Formula; Space group; Case; Theory; Remark; Result; experimental value
Zn2SnGeN4; Pna21; -; r2SCAN+rVV10; -; formation energy -0.26 eV per atom; -
La4AsP3; Pm-3m; (1 0 0) slab; r2SCAN+rVV10; -; surface energy 0.80 J/m²; -
GdBi16CrGe14Te48; P31m; -; r2SCAN+rVV10; -; volume 33.8 Å³ per atom; -
PbLu15Ti16O56; R-3m; -; r²SCAN; -; net magnetic moment 0.00 μB per atom; -
CdSiAs2; Pna21; -; derived from a search for surface states (r2SCAN); may differ on a face or cut of like energy; share of the crystal's semilocal gap that the face keeps 93 %; -
AlAsO4; Cmmm; -; r²SCAN; -; volume 8.9 Å³ per atom; AlAsO4 (P3121): volume = 13.68 Å³/atom (diffraction)
Ti3GaN; Cmcm; -; r²SCAN; -; "density 5.58 g/cm³; energy above competing phases -64 meV/atom; cohesive energy 5.51 eV/atom; states at Fermi level 0.56 per eV per atom"; -
Ca3Ru2O7; Cmc21; (100) surface; r2SCAN+rVV10; -; surface energy 1.04 J/m²; -
Ba2AgRuO6; Pmc21; -; r²SCAN; -; volume 14.2 Å³ per atom; -
Ti4Ni2C3; P-3m1; -; r²SCAN; the magnetic order is undecided; "largest atomic moment 0.39 μB; magnetisation 0.00 T; size of the spin polarisation at Fermi level 0.00 %; lead of parallel spins over the best other order 0.0 meV per magnetic atom"; -
PdPtCdPb; Cmcm; -; r²SCAN; -; computed band gap 0.00 eV; -
TiSi8N12; P21/m; (0 0 1) slab; r²SCAN; perhaps lowered by a distortion; surface energy 2.46 J/m²; -
Zr2Ru3OsSi2; Pn-3m; -; r²SCAN; -; electronic permittivity by r2SCAN 26.09; -
Mg2NiIr5B2; P4/mbm; -; r²SCAN; the magnetic order is undecided; "largest atomic moment 0.83 μB; magnetisation 0.00 T; size of the spin polarisation at Fermi level 0.00 %; lead of parallel spins over the best other order -1 meV per magnetic atom"; -
Ba2Au7Pb12; P-3; -; r²SCAN; -; net magnetic moment 0.00 μB per atom; -
Y17Zr2N21; Pmmm; -; r²SCAN; -; formation energy -1.84 eV per atom; -